First-principles data

We ran DFT (r2SCAN) on Mo2 N1 Zn1 [P-3m1] and found that its ΔEf is -0.22 eV per atom.
When Br5 Cs6 F7 V2 [Amm2] is calculated with r2SCAN+U, the ΔEf is -2.51 eV per atom.
When As2 Cr1 Mn1 Rb2 [Pccm] is calculated with r2SCAN+rVV10, the ΔEf is -0.51 eV per atom.
When Cl3 Li1 V1 [P-3m1] is calculated with DFT-PBE, the ΔEf is -1.14 eV per atom.
When Fe1 Li2 Lu2 O5 [P2_1/m] is calculated with r2SCAN+U, the ΔEf is -2.85 eV per atom.
We ran DFT (r2SCAN) on Bi1 Cl6 K2 [P2_1/c] and found that its ΔEf is -1.53 eV per atom.
We ran DFT-PBE on Cs5 Mn1 Se4 [I-4] and found that its ΔEf is -0.93 eV per atom.
When GeTeSe [Pmm2] is calculated with r2SCAN+rVV10, the ΔEf is -0.10 eV per atom.
We ran DFT (r2SCAN) on Nb1 P1 Rh1 [Pnma] and found that its ΔEf is -0.97 eV per atom.
When B2 Er1 Ni1 [Pnma] is calculated with DFT-PBE, the ΔEf is -0.51 eV per atom.
When cadmium silicon arsenide [P-4m2] is calculated with DFT (r2SCAN), the ΔEf is -0.11 eV per atom. In experiments on CdSiAs2 (I-42d), the formation enthalpy is -74.5 kJ/mol.
We ran hybrid DFT (HSE06) on F7 La1 Pb2 [Imm2] and found that its ΔEf is -3.12 eV per atom.
We ran DFT (r2SCAN) on RbCoPd4 [Cmmm] and found that its ΔEf is 0.17 eV per atom.
When Ca1 Ni1 Si1 [P4/nmm] is calculated with DFT (r2SCAN), the ΔEf is -0.58 eV per atom.
We ran hybrid DFT (HSE06) on lithium amide [Fddd] and found that its ΔEf is -0.53 eV per atom. In experiments on LiNH2 (I-4), the formation enthalpy is -179.5 kJ/mol, or -0.4651 eV/atom (powder, 298.15 K, National Bureau of Standards selected thermochemical value).
We ran r2SCAN+rVV10 on KAlSi2S6 [P1] and found that its ΔEf is -1.10 eV per atom.
When N5 Nb4 Y1 [R-3m] is calculated with DFT-PBE, the ΔEf is -1.20 eV per atom.
We ran PBE0 on Ba1 Cd2 O6 W1 [R3] and found that its ΔEf is -1.96 eV per atom.
We ran r2SCAN+U on Ca1 Cr1 Fe1 O4 [Pnma] and found that its ΔEf is -2.45 eV per atom.
We ran r2SCAN+rVV10 on Nowotny–Juza LiMgAs and found that its ΔEf is -0.89 eV per atom.
We ran DFT (r2SCAN) on NaAlS2 [P-3m1] and found that its ΔEf is -1.37 eV per atom.
We ran DFT-PBE on wurtzite-stannite Ag2HgSnS4 and found that its ΔEf is -0.24 eV per atom.
When Au1 Eu1 Sb1 [P6_3/mmc] is calculated with DFT (r2SCAN), the ΔEf is -0.99 eV per atom.
When Dy5 Rh6 Sn18 [F-43m] is calculated with DFT (r2SCAN), the ΔEf is -0.55 eV per atom.
When Li1 O5 Si1 Ta1 [C2/c] is calculated with DFT (r2SCAN), the ΔEf is -2.98 eV per atom.
When Mn8 Na11 O4 P9 [C2] is calculated with DFT (r2SCAN), the ΔEf is -1.08 eV per atom.
We ran r2SCAN+D4 on phosphorus trifluoride [Pnma] and found that its ΔEf is -2.49 eV per atom.
We ran DFT (r2SCAN) on As4 Li3 Lu3 [R-3m] and found that its ΔEf is -1.33 eV per atom.
We ran r2SCAN+D4 on dichlorine tetroxide [Pnma] and found that its ΔEf is 0.15 eV per atom.
We ran r2SCAN+U on Ag1 Cl6 Cr1 Cs2 [P-3m1] and found that its ΔEf is -1.66 eV per atom.
When O2 Rb1 V1 [I-42d] is calculated with DFT (r2SCAN), the ΔEf is -2.21 eV per atom.
We ran r2SCANh on ZnS [Pm-3n] and found that its ΔEf is -0.88 eV per atom. When ZnS (F-43m) is measured, the formation enthalpy is -205.98 kJ/mol, or -1.0674 eV/atom (298 K, more stable of two crystalline forms).